Calculated properties

Compound; Symmetry; System; Theory; Remark; Result; experiment
In6S2Se2Te5; C2/m; on the lattice of Sb6S2Se2Te5; rVV10; -; minimum optical phonon frequency ω_min at the Γ point (imaginary modes negative) -63.30 cm⁻¹; -
scandium nickel silicide (ScNi2Si2); I4/mmm; -; LDA+U; -; calculated E_gap 0.00 eV; -
GeSiO4; P2221; -; GGA-PBEsol; -; volume per atom 15.4 Å³/atom; -
intermetallic LaAgNiZn; R3m; -; HSE12s; -; bulk modulus 70 GPa; -
titanium tungsten carbide (Ti4WC4); I4/m; -; SCAN; -; DOS within ~0.2 eV of E_F 0.402 states/eV per atom; -
Sr3NF3; Pm-3m; -; GGA-PBEsol; -; formation energy from the elements -2.73 eV per atom; -
perovskite strontium ferrate(IV); -; uniaxial [001] strain of +4.5%; TM; -; magnetic moment per atom 0.70 μB/atom; unstrained SrFeO3 (Pm-3m): saturation moment per atom = 0.7 μB (in a saturating field, 4 K, pulsed-field magnetization along [111])
zirconium palladium arsenide (Zr3Pd4As4); I-42m; lattice fixed to that of Zr3Pd4Sb4; r²SCAN; -; minimum optical phonon frequency ω_min at the Γ point (imaginary modes negative) 80.59 cm⁻¹; -
hafnium tantalum phosphide (HfTa3P2); I4mm; -; GGA-PBEsol; -; out-of-plane (c-axis) ρλ product 12.40 10⁻¹⁶ Ω m²; -
yttrium telluride (YTe2); P4/nmm; -; GGA-PBEsol; -; volume per atom 28.0 Å³/atom; -
VZrCSi; P-3m1; lattice fixed to that of TiVCSi; HISS; -; calculated E_gap 0.00 eV; -
intermetallic Pd10ZnAg; C2/m; -; r²SCAN; -; minimum optical phonon frequency ω_min at the Γ point (imaginary modes negative) 86.85 cm⁻¹; -
intermetallic NbW; Cmme; -; HSE; doubtful: it includes the strain energy of another functional's geometry; ΔE (vs. Cmmm phase) 6.99 meV per atom; -
I2BrF; C2/m; -; HSE06+D3(BJ); -; bulk modulus 10 GPa; -
barium magnesium oxide (Ba3MgO4); R-3c; -; GGA-PBEsol; -; "VRH shear modulus G 32.31 GPa; Young's modulus (Voigt–Reuss–Hill average) 84.98 GPa; C11 130.4 GPa; C12 58.89 GPa; C13 53.31 GPa; C33 103.3 GPa"; -
thallium zirconium fluoride (Tl2ZrF6); P-3m1; biaxially strained by +1% in the (0001) plane; r²SCAN; -; "cell length a 6.181 angstrom; length of lattice vector c 4.758 angstrom; volumetric mass density 6.476 g cm⁻³; ⟨d_NN⟩ 2.189 angstrom; shortest center-to-vertex distance in the F coordination polyhedron 2.019 angstrom; maximum first-shell bond length around fluorine 2.019 angstrom"; -
magnesium bismuth oxide (MgBi4O8); P-1; -; r2SCAN+D3(BJ)-ATM; -; directional harmonic mean hole mass ⟨1/m_h*⟩⁻¹ 1.231 m_e; -
lithium gallate; I-42d; -; PBEsol on HSE06 bands + spin-orbit coupling; -; "orientation-averaged electron mobility at room temperature 147.7 cm2/V·s; 300 K electron mobility parallel to the basal plane 145.5 cm2/V·s; c-axis electron mobility μ_n (300 K) 152.3 cm2/V·s"; -
Ag2GaBSe2S2; C2; -; r²SCAN; -; CBM effective mass 0.17 m_e; -
W; Im-3m; -0.5% uniaxial strain along [111]; r²SCAN; -; "cell length a 3.167 angstrom; volumetric mass density 19.23 g cm⁻³; ⟨d_NN⟩ 2.730 angstrom; shortest center-to-vertex distance in the W coordination polyhedron 2.730 angstrom; maximum first-shell bond length around tungsten 2.747 angstrom; mean transverse strain ε_trans 0.173 %"; "unstrained W (Im-3m): a = 3.165 Å (powder, X-ray diffraction standard value); unstrained W (bcc, Im-3m): density = 19.3 g/cm³ (wire)"
NaKTeBr6; P312; -; HSE; -; calculated direct band gap 3.311 eV; -
W4SnS3Se7; P3m1; -; rVV10; without LO-TO splitting; top zone-centre optical mode 319 cm⁻¹; -
vanadium molybdenum phosphide (VMoP2); Pmm2; 1/1 superlattice; GGA-PBEsol; -; "DOS within ~0.4 eV of E_F 0.498 states/eV per atom; VRH shear modulus G 136.7 GPa; Young's modulus (Voigt–Reuss–Hill average) 337.5 GPa; isotropically averaged Drude plasma energy 4.142 eV; direction-averaged ρλ 12.28 10⁻¹⁶ Ω m²; Poisson's ratio ν_H in the Hill approximation 0.235"; -
Nb2Pd; I4/mcm; -0.8% biaxial strain in the (001) plane; GGA-PBEsol; -; volume per atom 16.9 Å³/atom; -
intermetallic LaCo2Ga2; I4/mmm; -; MACE-MPA-0 (machine-learned potential); -; "VRH shear modulus G 33.59 GPa; Young's modulus (Voigt–Reuss–Hill average) 89.01 GPa; C11 130.7 GPa; C12 53.62 GPa; C13 67.66 GPa; C33 124.6 GPa"; -
SnGeSi4; P3m1; uniaxial [0001] strain of +0.8%; PBEsol+SOC; -; DOS within ~0.4 eV of E_F 0.106 states/eV per atom; -
francium copper sulfide (FrCuS); Cmcm; -; PET-MAD-S 1.6+D3(BJ) (machine-learned potential); -; minimum optical phonon frequency ω_min at the Γ point (imaginary modes negative) 21.45 cm⁻¹; -
intermetallic CoPd5; P-62m; -; r²SCAN; doubtful: the result may have an error that comes from the set-up or the analysis; minimum optical phonon frequency ω_min at the Γ point (imaginary modes negative) -193.5 cm⁻¹; -
TiTaWPt; P4mm; -; AM05; -; volume per atom 15.8 Å³/atom; -
Pb3BeS2Te2; R3m; -; GGA-PBEsol; -; directional harmonic mean hole mass ⟨1/m_h*⟩⁻¹ 0.606 m_e; -
Ba4NaB3N6; Im-3m; -; PET-OMat-S (machine-learned potential); -; "average lattice thermal conductivity at room temperature 1.805 W m-1 K-1; orientation-averaged phonon thermal conductivity at room temperature for isotopically pure material 1.806 W m-1 K-1"; -
intermetallic RbK2Bi; Fm-3m; -; DFT-LDA; -; calculated direct band gap 0.407 eV; -